1. Be1 Li3 O5 P1 (#33): r²SCAN ρ$_{calc}$ 2.62 g/cm³, formation energy ΔE$_{cp}$ relative to the most competing phases 59 meV per atom, cohesive energy per atom 5.22 eV atom⁻¹
2. perovskite CaTcO$_3$: HSE calculated smallest direct band-gap energy E$_g$,dir 2.63 eV
3. Cs2 Mg1 O6 Te2 (#166): HSE calculated E$_{gap}$ 5.06 eV
4. CsBaNb2S6 (P-3m1): HSE calculated smallest direct band-gap energy E$_g$,dir 0.89 eV
5. alpha-cobalt(II) iodide (#164): r2SCAN+rVV10 cell volume per atom 30.6 A^3/atom
6. LiMo3NS5 (Cm): HSE calculated E$_{gap}$ 1.28 eV
7. I6 Li1 Pd1 Rh1 (#43): HSE calculated smallest direct band-gap energy E$_g$,dir 1.21 eV
8. Mn1 Si2 Ti2 (#127), double counting: fixed, kelvin: 600: PBEsol+DMFT at 600 K with a fixed double counting, paramagnetic E$_g$ (DMFT, paramagnetic) 0.0 eV, largest PM-state long-lived site magnetic moment along one axis calculated with DMFT 2.0 Bohr magnetons, largest unscreened (instantaneous) local moment along one axis within DMFT 2.66 Bohr magnetons
9. Ag1 F5 Ni1 Pd1 (#6): r2SCAN+U cell volume per atom 13.5 A^3/atom
10. K2 Se4 Zn3 (#21): HSE calculated E$_{gap}$ 2.66 eV [measured: K2 Se4 Zn3 (P2/c): band gap = 3.0 eV (powder, diffuse reflectance)]
11. HgIn$_2$S$_4$ (mercury indium sulfide) (#227): GGA-PBE cell volume per atom 24.1 A^3/atom [measured: volume = 22.57 Å³/atom (diffraction)]
12. Co2 Fe2 Y1 (#139): GGA-PBE cell volume per atom 15.1 A^3/atom
13. Cs2HgZnCl6 (Fm-3m): r2SCAN+rVV10 ρ$_{calc}$ 4.60 g/cm³, formation energy ΔE$_{cp}$ relative to the most competing phases 26 meV per atom, cohesive energy per atom 2.85 eV atom⁻¹
14. Cs2 I9 Rb7 (#69): GGA-PBE ρ$_{calc}$ 2.18 g/cm³, formation energy ΔE$_{cp}$ relative to the most competing phases 52 meV per atom, cohesive energy per atom 2.51 eV atom⁻¹
15. Fe1 O6 Ru1 Sr2 (#12): r2SCAN+U cell volume per atom 12.1 A^3/atom
16. N2 Ta2 Tc1 (#139), compare: mixture: BEEF-vdW BEEF-vdW formation energy -0.865 eV atom⁻¹, formation energy uncertainty from the BEEF-vdW ensemble 0.157 eV atom⁻¹, ensemble uncertainty of the reaction energy for formation from the competing phases 23 meV per atom, ensemble fraction with E < E(competing-phase mixture) 47 %
17. CsDyMg2S4 (R-3m): r2SCAN+rVV10 E$_f$ -1.84 eV atom⁻¹
18. Cl3 Cr1 K1 (#15): r2SCAN+U+rVV10 cell volume per atom 25.1 A^3/atom
19. As1 Ca1 Rb1 (#129): r2SCAN+rVV10 calculated E$_{gap}$ 1.87 eV
20. B1 Ba1 Bi1 S4 (#12): r²SCAN ε$_∞$ (r2SCAN) 5.82
21. Ba1 Co1 S2 (#63): HSE calculated E$_{gap}$ 2.98 eV
22. cubic BaF2 (Fm-3m): GGA-PBEsol fixed-lattice dE_g/dT near 300 K -1.865 meV/K, PBEsol high-frequency dielectric constant 2.4, static dielectric constant (PBEsol) 9.2, ⟨ħω⟩ of the polar modes (PBEsol) 40 meV [measured: electronic permittivity = 2.15 (fluorite, 298 K), static permittivity = 7.36 (at 300 K, by the method of substitution, on single crystals)]
23. kesterite copper cadmium germanium sulfide: r²SCAN E$_f$ -0.51 eV atom⁻¹
24. Ag1 Na2 Ta1 Te4 (#111): HSE calculated smallest direct band-gap energy E$_g$,dir 2.38 eV